DFT results

When LaAsS (space group Pnma) (elements: metals) is calculated with r2SCAN+rVV10, the minimum anti-site pair energy is 4.77 eV.
When the (011) surface of K2PbOTe (space group P-1) is calculated with r²SCAN, the specific surface energy is 0.1 J m⁻².
When Ag15Al7Cm[BO3(OH)](BO4)7 (space group P1) is calculated with r²SCAN (remark: the magnetic order is undecided), the maximum local magnetic moment is 6.15 μB, the saturation magnetization is 0.12 T and the ferromagnetic stabilization energy relative to the lowest competing magnetic order is 0.0 meV per magnetic atom.
We ran r²SCAN on the (110) surface of tetragonal spinel FeCr2O4 and found that its specific surface energy is 1.5 J m⁻².
When La2N2S (space group C2/c) is calculated with r²SCAN, the density is 5.86 g/cm³, the energy relative to competing phases is -45 meV/atom and the atomization energy per atom is 5.87 eV atom⁻¹.
When the (201) surface of magnesium zinc chloride MgZn2Cl6 (space group C2/c) is calculated with r2SCAN+rVV10, the specific surface energy is 0.3 J m⁻².
When the iron titanium oxide Fe2TiO4 (space group C2/m) is calculated with r2SCAN+U, the average volume per atom is 11 A^3/atom. Experimentally, Fe2TiO4 (Fd-3m) has a volume of 11.14 Å³/atom (diffraction).
We ran r2SCAN+rVV10 on the thallium strontium cadmium fluoride Tl2SrCdF6 (space group Pmma) and found that its density is 6.92 g/cm³, its energy relative to competing phases is 26 meV/atom and its atomization energy per atom is 4.08 eV atom⁻¹.
We ran r²SCAN on the beryllium cobalt aluminum oxide BeCoAlO4 (space group Pnma) and found that its energy relative to competing phases is 44 meV/atom and its atomization energy per atom is 5.84 eV atom⁻¹.
When the (001) surface of intermetallic TaFeCo (space group Imma) is calculated with r²SCAN, the specific surface energy is 2.9 J m⁻².
We ran r2SCAN+rVV10 on marcasite NaO2 and found that its net magnetic moment μ is 0.0 Bohr magnetons per atom.
We ran the Hubbard-I limit (on PBEsol, with multiplets scaled to measurement) on CeMnGe (space group P4/nmm) and found that its valence of the f ion in the Hubbard-I limit is 3 and its VB → f electron transfer energy in the Hubbard-I limit is 3.7 eV.
When BaCd4Al12Se9S12 (space group Cmm2) is calculated with G0W0 with spin-orbit coupling, the computed E_gap is 3.1 eV.
We ran HSE06 on the calcium silver magnesium fluoride Ca5Ag4Mg5F24 (space group P2_1/c) and found that its computed E_gap is 4.4 eV.
When the (001) surface of K2Dy2Cu4Sc2S9 (space group C2/m) is calculated with r²SCAN, the specific surface energy is 0.5 J m⁻².
We ran r²SCAN on KCuZrTeSe2 (space group Pnma) and found that its average volume per atom is 27 A^3/atom.
We ran r2SCAN+rVV10 on Mg3VS4 (space group R-3m) and found that its density is 3.08 g/cm³, its energy relative to competing phases is 13 meV/atom and its atomization energy per atom is 4.43 eV atom⁻¹.
We ran HSE06 on the calcium bismuth oxide CaBi2O4 (space group C2/m) and found that its computed E_gap is 3.7 eV.
We ran r²SCAN on the (101) surface of nickel aluminum phosphide Ni5AlP (space group P4/mmm) (spin-paired calculation) and found that its work function is 4.5 eV.
When Na2ZnSiO4 (space group Pc) is calculated with HSE06, the computed E_g^dir is 5.37 eV.
We ran r²SCAN on KGe3TaO9 (space group P-6c2) and found that its computed E_gap is 4.4 eV.
We ran r2SCAN+rVV10 on GaAsO3 (space group P6_322) and found that its density is 4.90 g/cm³, its energy relative to competing phases is 28 meV/atom and its atomization energy per atom is 4.62 eV atom⁻¹.
When the (0001) surface of AuReN2 (space group P-6m2) is calculated with r²SCAN, the specific surface energy is 1.6 J m⁻².
When the cesium scandium iron telluride CsSc4Fe2Te2 (space group P4/mmm) is calculated with r²SCAN, the bulk modulus K is 32 GPa.